Calculated properties

Crystal & Symmetry & observed & Theory & Cell volume per atom [Å^3/atom] \\
\hline
DyCu2Si2 & I4/mmm & - & r2SCAN & 15.7 \\
half-Heusler ErNiSb & F-43m & volume = 20.55 Å³/atom (diffraction) & PBEsol & 20.4 \\
Ca2Cu2CoO2S2 & I4/mmm & - & PBEsol & 13.7 \\
ordered Sr0.8Ca0.2S & I4/mmm & - & PET-OMAD-S (machine-learned potential) & 25.8 \\